crystal; space group; system; method; V/N [Å³ per atom]; observed
B2AsP; P-4m2; 3 + 3 superlattice; GGA-PBEsol; 12.6; -
hexagonal VRu3; No. 194; -; optB88-vdW; 13.8; -
orthorhombic V2MoSi; No. 40; -; SG4; 13.2; -
9R-BaRuO3; R-3m; -0.8% uniaxial strain along [0001]; HSE12s+SOC; 13.6; unstrained BaRuO3 (R-3m): volume 13.78 Å³/atom (diffraction)
orthorhombic ScAlTa2O8; No. 44; -; r²SCAN; 11.1; -
AgCuSb2; Amm2; -; GGA-PBEsol; 22.8; -
orthorhombic Bi4O4TeSe; No. 65; -; DFT-LDA; 18.5; -
rhombohedral In3Te4; No. 166; -0.5% biaxial strain in the (0001) plane; HSE06+D3(BJ); 28.9; -
cubic CsRbO; No. 216; -; GGA-PBEsol; 27.3; -
trigonal Zr2N; No. 164; -; r²SCAN+SOC; 16.4; -
ZnBeSe2; I-42d; -; GGA-PBEsol; 19.4; -
bcc niobium; -; -1.5% uniaxial strain along [001]; vdW-DF2; 19.1; unstrained Nb (Im-3m): volume 18.56 Å³/atom (diffraction)